Calculated properties

Calculations on Te2Se3Br in No. 2 with r²SCAN+rVV10 yield a ΔE_f of -0.06 eV/atom.
With r2SCAN, we obtain for ScAgAl2 in No. 123 a ΔE_f of -0.35 eV/atom.
With rev-vdW-DF2, we obtain for Ba3ZnGa in Amm2 a ΔE_f of -0.24 eV/atom.
Calculations on CaGd4O7 in No. 12 with r2SCAN yield a ΔE_f of -3.60 eV/atom.
With r2SCAN, we obtain for Sc4PSe3 in No. 65 a ΔE_f of -1.85 eV/atom.
With r2SCAN, we obtain for rhombohedral PbNb2O6 in R3m a ΔE_f of -2.60 eV/atom.
Measurements on NiIn (P6/mmm) find a formation enthalpy of -47.3 kJ/mol (at 298 K). With r2SCAN, we obtain for ε-NiIn a ΔE_f of -0.22 eV/atom.
With r2SCAN, we obtain for Co2V2O7 in P21/c a ΔE_f of -2.08 eV/atom.
In experiments on ZnSO4 (Pnma), the formation enthalpy is -233.4 kcal/mol (291 K). With r2SCAN, we obtain for ZnSO4 in Pnma a ΔE_f of -1.57 eV/atom.
With r2SCAN, we obtain for LaCu4Al in No. 65 a ΔE_f of -0.28 eV/atom.
Calculations on AsSe2 in No. 164 with r²SCAN+rVV10 yield a ΔE_f of -0.01 eV/atom.
Calculations on TiMo3Mn2B4 in Amm2 with r2SCAN yield a ΔE_f of -0.57 eV/atom.
Measurements on ZnTiO3 (R-3) find a formation enthalpy of -309.1 kcal/mol, or -2.681 eV/atom (298 K). With r2SCAN, we obtain for LiNbO3-type zinc metatitanate a ΔE_f of -2.64 eV/atom.
Calculations on La5Pb3C in No. 193 with r2SCAN yield a ΔE_f of -0.70 eV/atom.
With r2SCAN, we obtain for SrCa2WN4 in No. 61 a ΔE_f of -1.25 eV/atom.
Calculations on ZnAlAsS in No. 160 with r2SCAN yield a ΔE_f of -0.80 eV/atom.
With r2SCAN, we obtain for Y8As4S3 in No. 12 a ΔE_f of -1.89 eV/atom.
With HSEsol, we obtain for Ti5Nb2O14 in No. 65 a ΔE_f of -3.11 eV/atom.
With r2SCAN, we obtain for BaNdAlO4 in No. 107 a ΔE_f of -3.30 eV/atom.
With r²SCANh, we obtain for NaInSn2 in No. 19 a ΔE_f of -0.22 eV/atom.
Calculations on L21 ScNi2Ga with r2SCAN yield a ΔE_f of -0.56 eV/atom.
With r2SCAN, we obtain for Ra3TiTa4O15 in No. 7 a ΔE_f of -3.25 eV/atom.
Calculations on Y3Cu2In3 in P-62m with r²SCAN+rVV10 yield a ΔE_f of -0.49 eV/atom.
Calculations on Sc2Si in No. 62 with optB86b-vdW yield a ΔE_f of -0.66 eV/atom.
With r2SCAN, we obtain for Mg2In2Se5 in P-3m1 a ΔE_f of -1.04 eV/atom.
With r2SCAN, we obtain for Sr3Zr2O7 in No. 63 a ΔE_f of -3.48 eV/atom.
With r2SCAN, we obtain for Bi12GaO20 in No. 197 a ΔE_f of -1.31 eV/atom.
With r²SCAN+U, we obtain for La2ZnNiO6 in No. 14 a ΔE_f of -2.55 eV/atom.
Measurements on CoSO4 (Cmcm) find a formation enthalpy of -888 kJ/mol (powder, 298.15 K, calorimetry). With r2SCAN, we obtain for CoSO4 in Cmcm a ΔE_f of -1.41 eV/atom.
With r²SCANh, we obtain for La2Bi4O9 in C2 a ΔE_f of -2.06 eV/atom.
Calculations on CaSn2O5 in No. 55 with r2SCAN yield a ΔE_f of -2.23 eV/atom.
Calculations on Sr6ScAl(BO3)6 in No. 148 with r2SCAN yield a ΔE_f of -3.14 eV/atom.